First-principles data

rev-vdW-DF2 gives 2H-SnS₂ (P3̄m1, #164) (+0.75% shear deformation between [11̄00] and [0001]) a lowest zone-center optical phonon frequency (negative if imaginary) of 193.5 1/cm, an average κL at 300 K of 9.436 W/m·K, an in-plane (⊥ c) lattice thermal conductivity at 300 K of 13.08 W/m·K and a mean phonon thermal conductivity κph at 300 K, excluding phonon-isotope scattering of 9.618 W/m·K. Experimentally, SnS2 (P-3m1) has a thermal conductivity of 3.45 W/(m K) (nanostructure, 16 nm, in the basal plane, 295 K, microfabricated thermoelectric measurement platform).

r2SCAN predicts that hexagonal BaLiSn (P6₃/mmc, #194) (remark: doubtful: it relaxed to a cell whose proportions differ from the given one's by over 8%) has a K0 of 24 GPa.

PET-MAD-S 1.6 (machine-learned potential) gives monoclinic ordered Ta₅Mo₀.₅W₀.₅ (C2/m, #12) a K0 of 149 GPa.

PBEsol predicts that rhombohedral Ga₄AlP₂Bi₃ (R3m, #160) has a heat of formation of -0.04 eV atom⁻¹.

PBEsol predicts that orthorhombic Cu₆SnWSe₄S₄ (Imm2, #44) (under biaxial strain of +0.8% in the (010) plane) (remark: doubtful: the gap is so narrow that the bands may be crossed or inverted) has a calculated energy band gap of 0.13 eV.

PET-MAD-S 1.6 (machine-learned potential) gives hexagonal ordered Mg₀.₅Zn₀.₅O (P6̄m2, #187) (under uniaxial strain of +1.6% in the [11̄00] direction) an average volume per atom of 11.2 Å3/atom.

HLE17 predicts that Sb3GaSe2S2Te2 (Cm) has a hole effective mass (harmonic mean over directions) of 0.558 m₀.

HSE06 predicts that tetragonal WRu₂Ni (P4/mmm, #123) (under uniaxial strain of -1% in the [001] direction) has an average volume per atom of 13.1 Å3/atom.